Compound & Symmetry & Case & Theory & Remark & Cell volume per atom [Å^3/atom] & lab value \\
\hline
SnO & P6$_3$mc, hexagonal & - & rev-vdW-DF2 & - & 20.7 & SnO (P4/nmm): volume 18.13 Å³/atom (296 K, diffraction) \\
cubic Laves phase NbCr$_2$ & - & +1.2% strain applied along the [110] axis & PET-OMat-S (machine-learned potential) & - & 14.0 & unstrained NbCr2 (Fd-3m): volume 14.13 Å³/atom (diffraction) \\
SrCaAuSb & F-43m & - & N12 & - & 27.5 & - \\
Cu$_2$InGaTe$_2$Se$_2$ & P1, triclinic & - & r2SCAN+D4 & - & 25.5 & - \\
Hg$_2$SiS$_4$ & I-42m, tetragonal & - & r2SCAN+SOC & - & 24.6 & - \\
Ba$_4$Cd$_2$BiAs$_3$ & Cm, monoclinic & - & PBE0 & - & 34.5 & - \\
Cu4SnGeS6 & Cm & +1% biaxial strain in the (100) plane & GGA-PBEsol & - & 19.0 & - \\
Cd$_4$STe$_3$ & P3m1, trigonal & - & PET-OMat-S (machine-learned potential) & - & 33.7 & - \\
HfPdGa & P-6m2, hexagonal & - & PET-OMAD-S (machine-learned potential) & - & 16.7 & HfPdGa (P-62c): volume 16.99 Å³/atom (293 K, diffraction) \\
Sn$_3$PtS$_6$Se$_2$ & P3m1, trigonal & -1.2% strain applied along the [11-20] axis & rVV10 & - & 23.4 & - \\
delafossite AgGaO$_2$ & R-3m, rhombohedral & - & LDA & - & 11.5 & AgGaO2 (Pna21): volume 13.59 Å³/atom (293 K, diffraction) \\
Y$_3$S$_2$ & R-3m, rhombohedral & - & r2SCAN+SOC & - & 24.3 & - \\
Ca$_3$Zn & P-6m2, hexagonal & - & MACE-MPA-0 (machine-learned potential) & - & 35.9 & - \\
NaSrSeCl & R3m, rhombohedral & - & GGA-PBEsol & - & 27.5 & - \\
ZrSi$_3$C$_4$ & Amm2, orthorhombic & - & GGA-PBEsol & - & 11.7 & - \\
In$_2$Ga$_5$As$_6$Sb & R3m, rhombohedral & - & r2SCANh & - & 25.0 & - \\
La$_3$Y$_3$Zn$_3$AlGa$_2$ & Imm2, orthorhombic & - & HISS+SOC & - & 25.2 & - \\
HgZn2SeTe2 & Imm2 & - & r²SCAN & - & 28.7 & - \\
Sn$_4$GeSi$_3$ & R3m, rhombohedral & - & HISS & - & 27.1 & - \\
FeB & Cmcm, orthorhombic & biaxial ε$_∥$ = +2.4%, (001) plane & AM05 & - & 7.8 & unstrained FeB (Pnma): volume 8.23 Å³/atom (300 K, diffraction) \\
ZnCd$_2$Al$_2$Se$_6$ & P1, triclinic & - & GGA-PBEsol & - & 25.7 & - \\
SrMoF$_6$ & I4/m, tetragonal & -1% strain applied along the [110] axis & r²SCAN & - & 20.5 & - \\
GaVO$_4$ & I4$_1$/a, tetragonal & - & HISS & - & 12.6 & - \\
H & I4/mmm, tetragonal & - & rVV10 & doubtful: two programs disagree under rVV10 & 10.7 & - \\